{"compound": "orthorhombic Zn4SSe2Te", "space_group": "Pmm2", "method": "HSE06", "remark": "without LO-TO splitting", "maximum zone-center phonon frequency (no LO-TO splitting) [cm⁻¹]": 288}
{"compound": "orthorhombic AlGa3P2As2", "space_group": "Pmm2", "system": "pressure: 1 GPa", "method": "AM05", "volume [Å³ per atom]": 21}
{"compound": "cubic AgNi4Sc", "space_group": "F-43m", "system": "cell parameters taken from NdNi4Ag", "method": "PBEsol", "remark": "without LO-TO splitting", "maximum zone-center phonon frequency (no LO-TO splitting) [cm⁻¹]": 304}
{"compound": "orthorhombic IrCr2", "space_group": "Cmcm", "system": "applied [100]–[010] shear of +1.12%", "method": "HISS", "remark": "doubtful: the cell isn't fully relaxed", "theoretical band-gap energy [eV]": 0.0}
{"compound": "tetragonal GaInAg2Te4", "space_group": "I-4", "system": "pressure: 2 GPa", "method": "evGW@r²SCAN", "theoretical band-gap energy [eV]": 1.3, "observed": "AgGa0.5In0.5Te2 (alloy, I-42d): band gap 1.12 eV (film, 295 K, optical absorption edge)"}
{"compound": "orthorhombic Hg5ZnTe6", "space_group": "I222", "method": "PBEsol+D3(BJ)", "near-Fermi-level density of states (DOS, window half-width ≈ 0.4 eV) [states/eV per atom]": 0.091}
{"compound": "CsAuF6", "space_group": "R-3", "system": "-3% biaxial strain in the (10-10) plane", "method": "LDA", "theoretical E_g^dir [eV]": 2.282}
{"compound": "rhombohedral TaLaBa2Se6", "space_group": "R-3", "method": "vdW-DF2", "enthalpy of formation [eV atom⁻¹]": -1.6}
{"compound": "monoclinic Lu3S4", "space_group": "C2/m", "method": "r2SCAN", "enthalpy of formation [eV atom⁻¹]": -2.3}
{"compound": "MoNi", "space_group": "Pmma", "system": "on the lattice of MoRh", "method": "LDA", "remark": "doubtful", "Fermi velocity averaged over the Fermi surface [10⁵ m/s]": 2.893}
{"compound": "rhombohedral La2BCl", "space_group": "R-3m", "method": "MACE-MPA-0 (machine-learned potential)", "lowest zone-centre optic mode frequency (negative when imaginary) [cm⁻¹]": 79.07}
{"compound": "BaSrCa2Pt", "space_group": "P4/mmm", "method": "PET-OMat-S (machine-learned potential)", "G_H [GPa]": 12.07, "E_Hill [GPa]": 30.66, "elastic tensor component C11 [GPa]": 47.30, "elastic tensor component C12 [GPa]": 10.79, "elastic tensor component C13 [GPa]": 9.12, "elastic tensor component C33 [GPa]": 47.32}
{"compound": "3R-InCuO2", "method": "BEEF-vdW", "lowest zone-centre optic mode frequency (negative when imaginary) [cm⁻¹]": 117.3}
{"compound": "monoclinic Bi2RbNaTe4", "space_group": "C2", "method": "SG4", "electron effective mass [m_0]": 0.37}
{"compound": "Ta2Nb3W", "space_group": "Cm", "method": "revTPSS", "theoretical band-gap energy [eV]": 0.0}
{"compound": "tetragonal Al5P4As", "space_group": "I-4", "system": "pressure: 1.5 GPa", "method": "r2SCAN", "volume [Å³ per atom]": 21}
{"compound": "orthorhombic TiHfC", "space_group": "Fmmm", "method": "PET-OMat-S (machine-learned potential)", "G_H [GPa]": 113.3, "E_Hill [GPa]": 281.3, "Poisson's ratio (Voigt–Reuss–Hill average)": 0.242, "polycrystalline longitudinal elastic wave velocity v_l [km/s]": 5.779, "polycrystalline transverse sound velocity [km/s]": 3.373, "Debye characteristic temperature from elastic data [K]": 470.6}
{"compound": "hexagonal Ir6WTa", "space_group": "P-6m2", "method": "PBEsol", "intrinsic resistivity at 300 K [μΩ·cm]": 13}
{"compound": "NiAs-type BaO", "space_group": "P63/mmc", "method": "r2SCAN", "remark": "without LO-TO splitting", "maximum zone-center phonon frequency (no LO-TO splitting) [cm⁻¹]": 432, "observed": "BaO (Fm-3m): highest zone-centre phonon 146 cm⁻¹ (infrared TO mode)"}
{"compound": "NiAl3", "space_group": "C2/m", "system": "-1% uniaxial strain along [100]", "method": "MEAM (force field)", "remark": "doubtful: it relaxed to a cell whose proportions differ from the given one's by over 8%", "strain energy [meV/atom]": 0.469, "uniaxial stress (tension positive) [GPa]": 1.060}
{"compound": "trigonal Sn2HfS5Se", "space_group": "P3m1", "method": "r²SCAN+D3(BJ)", "lowest zone-centre optic mode frequency (negative when imaginary) [cm⁻¹]": 18.71}
{"compound": "tetragonal Al2PtRu3Ti2", "space_group": "I-4m2", "method": "vdW-DF3-opt1", "near-Fermi-level density of states (DOS, window half-width ≈ 0.2 eV) [states/eV per atom]": 0.085}
{"compound": "trigonal ThLi2Br6", "space_group": "P-31m", "method": "rVV10", "bulk modulus B_0 [GPa]": 17}
{"compound": "monoclinic Rb4HIBr2", "space_group": "P2/m", "method": "HSE06", "theoretical band-gap energy [eV]": 4.1}